DFT results

We ran BLYP on a sheet of MoS2 (+2.4% biaxial strain in its plane) and found that its electron band mass is 0.43 m₀.
We ran PBEsol on cubic MgPtAgGa in No. 216 (at 2 GPa) and found that its mean atomic volume is 15.6 Å³ per atom.
We ran MACE-MPA-0+D3(BJ) (machine-learned potential) on moschelite (mercurous iodide) in No. 139 (-0.75% uniaxial strain along [100]) and found that its strain energy is 0.036 meV atom⁻¹ and its σ<sub>uniaxial</sub> (tensile > 0) is -0.041 GPa.
We ran PET-OMat-S (machine-learned potential) on orthorhombic Pt<sub>4</sub>Ni<sub>2</sub>Ge<sub>2</sub>Si in No. 38 (-1% biaxial strain in the (001) plane) and found that its mean atomic volume is 14.4 Å³ per atom.
We ran HSE06@PBE on cinnabar-type mercury selenide (+1.5% biaxial strain in the (10-10) plane) and found that its calculated bandgap energy is 1.06 eV. As measured, unstrained HgSe (F-43m) has a band gap of 0.0 eV (zero-gap material).
When tetragonal GaBSb<sub>2</sub> in No. 115 is calculated with PBEsol, the mean atomic volume is 23.4 Å³ per atom.
We ran r2SCAN+rVV10 on monoclinic W<sub>2</sub>Re<sub>2</sub>S<sub>4</sub>TeSe<sub>3</sub> in No. 6 (at 1 GPa) and found that its calculated bandgap energy is 0.00 eV.
When orthorhombic hafnia in No. 61 (+0.8% biaxial strain in the (001) plane) is calculated with PBE, the mean atomic volume is 11.8 Å³ per atom. When unstrained HfO2 (Pbca) is measured, the volume is 11.04 Å³/atom (diffraction).
When trigonal ZrSnTe<sub>4</sub> in No. 164 is calculated with LDA (VWN), the DOS within ~0.2 eV of E<sub>F</sub> is 0.388 states/eV per atom.
When hexagonal Mn<sub>2</sub>IrCoGe<sub>2</sub> in No. 187 is calculated with AM05, the ΔE<sub>f</sub> is -0.18 eV atom⁻¹.
When cubic Fe<sub>2</sub>NiAu<sub>3</sub> in No. 227 is calculated with PBE, the mean atomic volume is 14.9 Å³ per atom.
We ran LDA on B82 Ni<sub>2</sub>In (at 6 GPa) (remark: doubtful) and found that its DOS within ~0.2 eV of E<sub>F</sub> is 0.621 states/eV per atom.
When tetragonal molybdenum monocarbide in No. 129 (at 10 GPa) is calculated with RPBE, the DOS within ~0.2 eV of E<sub>F</sub> is 0.508 states/eV per atom and the average electron speed at the Fermi level is 6.090 10⁵ m/s.
When rhombohedral PbZnSeTe in No. 160 is calculated with PBEsol, the lowest zone-center optical phonon frequency (negative if imaginary) is 13.56 1/cm.
When cubic Cd<sub>2</sub>YNbO<sub>6</sub> in No. 225 is calculated with PBEsol, the ΔE<sub>f</sub> is -1.97 eV atom⁻¹.
When rhombohedral ordered In<sub>0.4</sub>Ga<sub>0.6</sub>As in No. 160 (on the lattice of In2Ga3P5) is calculated with PBEsol, the mean distance to the closest neighbouring atom is 2.407 Å and the mean bond length between the As site and its 4 nearest neighbours is 2.436 Å.
When tetragonal Nd<sub>2</sub>SbO<sub>2</sub> in No. 139 (-2% biaxial strain in the (110) plane) is calculated with PET-OMat-S (machine-learned potential), the mean atomic volume is 21.5 Å³ per atom.
When tetragonal Mn<sub>3</sub>Ni<sub>9</sub>Ga<sub>4</sub> in No. 123 (-1.6% biaxial strain in the (001) plane) is calculated with PBE, the lattice strain perpendicular to the (001) planes is 2.275 %.
When monoclinic GeSi<sub>2</sub>O<sub>6</sub> in No. 5 (+3% biaxial strain in the (001) plane) is calculated with PBEsol, the electron band mass is 0.54 m₀.
When rock-salt ScBi in Fm-3m (+1% uniaxial strain along [111], other dimensions held) is calculated with PBEsol (remark: without LO-TO splitting), the ω<sub>max</sub>(Γ) is 195 1/cm.
We ran PBEsol on trigonal IrCo<sub>2</sub> in No. 164 (-2.4% uniaxial strain along [0001]) (remark: not the ground state) and found that its mean lateral strain ε<sub>lat</sub> is 0.487 %.
When orthorhombic Cd<sub>2</sub>CuO<sub>3</sub> in No. 71 (-0.5% biaxial strain in the (100) plane) is calculated with PET-OMAD-S (machine-learned potential), the strain energy is 0.618 meV atom⁻¹ and the average in-plane stress (tensile positive) is -1.703 GPa.
When AlB2-type ScB2 in P6/mmm (-0.5% uniaxial strain along [1-100]) is calculated with PBE (remark: without LO-TO splitting), the ω<sub>max</sub>(Γ) is 785 1/cm.
When orthorhombic sodium germanate in No. 36 (at 20 GPa) is calculated with mBJ, the electron band mass is 0.61 m₀.
We ran MACE-MPA-0 (machine-learned potential) on monoclinic silica in No. 15 (-1.6% biaxial strain in the (010) plane) and found that its mean atomic volume is 15.2 Å³ per atom. As measured, unstrained SiO2 (C2/c) has a volume of 17.22 Å³/atom (diffraction).
When Janus SnSSe is calculated with MS2, the directional harmonic mean hole mass ⟨1/m<sub>h</sub>*⟩⁻¹ is 0.710 m₀.
When stannite Cu2CdSiTe4 in I-42m is calculated with r2SCAN+D3(BJ), the calculated bandgap energy is 0.73 eV.
When trigonal W<sub>3</sub>MoS<sub>3</sub>Se<sub>5</sub> in No. 156 (-2% uniaxial strain along [11-20]) is calculated with PBE+D3(BJ), the mean atomic volume is 18.6 Å³ per atom.
When Pd2Au7Sn3 in P3m1 is calculated with PBE, the DOS within ~0.4 eV of E<sub>F</sub> is 0.311 states/eV per atom.
We ran PBEsol on ilmenite-type LiNbO3 in R-3 and found that its lowest zone-center optical phonon frequency (negative if imaginary) is 168.2 1/cm.
When Hf3Zr3N4 in Cm is calculated with PET-OMat-S (machine-learned potential), the Hill-averaged shear modulus G<sub>H</sub> is 102.2 GPa, the aggregate Young's modulus Y (VRH) is 259.0 GPa, the Poisson's ratio ν<sub>H</sub> in the Hill approximation is 0.268, the polycrystalline longitudinal sound velocity is 5.657 km/s, the isotropic aggregate V<sub>S</sub> is 3.186 km/s and the Debye temperature from elastic constants is 435.1 K.
We ran PBEsol on rhombohedral ordered Ge<sub>0.25</sub>Si<sub>0.75</sub> in No. 160 and found that its mean atomic volume is 21.0 Å³ per atom.